Computed values

[DFT-r2SCAN] MgZnZr2Bi2 (space group Imma): volume per atom = 23.7 Å³/atom
[PET-OMAD-S (machine-learned potential)] CsLiAg2Br4 (space group I222): volume per atom = 30.9 Å³/atom
[HISS] Fe1 Hf1 In1 Ir1 (space group F-43m): volume per atom = 15.9 Å³/atom
[M06-SX] TiPdNiAl (space group F-43m): volume per atom = 13.8 Å³/atom
[r2SCAN+rVV10] Cd1 S5 Se3 Zn7 (space group P3m1): volume per atom = 21.1 Å³/atom
[SCAN+rVV10] rhombohedral Sb2Te3 (space group R-3m), -1.6% uniaxial deformation along [1-100]: volume per atom = 32.2 Å³/atom; vs measured: unstrained Sb2Te3 (R-3m): volume 31.24 Å³/atom (diffraction)
[DFT (LDA)] Cd2 Hg1 S3 (space group Imm2): volume per atom = 24.5 Å³/atom
[DFT-PBEsol] ScN (space group R3m): volume per atom = 14.1 Å³/atom; vs measured: ScN (Fm-3m): volume 10.94 Å³/atom (diffraction)
[optB88-vdW] Ag2 As2 Ba1 Ca1 (space group P-3m1), (11-20) plane strained biaxially by +2%: volume per atom = 26.3 Å³/atom
[vdW-DF] Ca1 O3 Pd1 (space group C2/m): volume per atom = 13.3 Å³/atom
[PET-OMat-S (machine-learned potential)] Fe6 Mo1 Si4 W1 (space group I4/mmm): volume per atom = 11.3 Å³/atom
[DFT (LDA)] Ge7 Sn3 (space group R3m): volume per atom = 25.2 Å³/atom
[DFT-HSE06] Al2 Mn1 V1 (space group F-43m), -1% uniaxial deformation along [110]: volume per atom = 12.5 Å³/atom
[DFT-r2SCAN] Bi3 Hf4 Ir4 Sb1 (space group P-43m): volume per atom = 21.7 Å³/atom
[DFT-PBEsol] Ga5P3AsSb (space group R3m): volume per atom = 22.2 Å³/atom
[Stillinger-Weber (force field)] S1 Te1 Zn2 (space group P3m1), +1.5% uniaxial deformation along [0001]: volume per atom = 24.5 Å³/atom
[DFT-r2SCAN] Ge1 La1 Zn1 (space group P4/nmm): volume per atom = 24.3 Å³/atom
[DFT (LDA)] Hf1 Mo1 Sn1 (space group I4mm): volume per atom = 18.4 Å³/atom
[DFT-PBEsol] Ge1 O8 Sc4 (space group C2/m): volume per atom = 11.8 Å³/atom
[DFT-PBEsol] Pb2C (space group I-4m2): volume per atom = 24.4 Å³/atom
[PET-OMAD-S (machine-learned potential)] Ag5 Ca1 In1 (space group I-4m2): volume per atom = 19.5 Å³/atom
[MACE-MPA-0 (machine-learned potential)] B1 Co2 (space group I4/mcm): volume per atom = 8.6 Å³/atom; vs measured: volume 8.85 Å³/atom (diffraction)
[HSEsol] Ga1 Li1 S1 Se1 (space group I212121), (001) plane strained biaxially by -1.5%: volume per atom = 20.8 Å³/atom
[DFT-PBEsol] CdCN2 (space group C2/m): volume per atom = 13.1 Å³/atom; vs measured: CdCN2 (R-3m): volume 13.10 Å³/atom (diffraction)
[MS-PBEl] post-aragonite SrCO3: volume per atom = 12.4 Å³/atom; vs measured: SrCO3 (Pnma): volume 12.95 Å³/atom (diffraction)
[DFT-PBEsol] C4 Si1 Ti1 V2 (space group P3m1), +1.5% uniaxial deformation along [0001]: volume per atom = 11.4 Å³/atom
[rSCAN] Al1 Ca1 Ni2 (space group R-3m): volume per atom = 18.0 Å³/atom
[DFT-r2SCAN] Hg3 N4 W1 (space group I-42m): volume per atom = 16.0 Å³/atom
[HSE12s] Ge1 Hf1 La1 (space group Fmmm): volume per atom = 25.5 Å³/atom
[DFT-r2SCAN] Al1 Fe1 Ni1 Ti1 (space group F-43m), (001) plane strained biaxially by +3%: volume per atom = 12.9 Å³/atom
[MACE-MPA-0 (machine-learned potential)] Hf1 O8 Zr3 (space group P1): volume per atom = 12.2 Å³/atom
[DFT (LDA)] BaSrGe4P4 (space group P2/m): volume per atom = 21.6 Å³/atom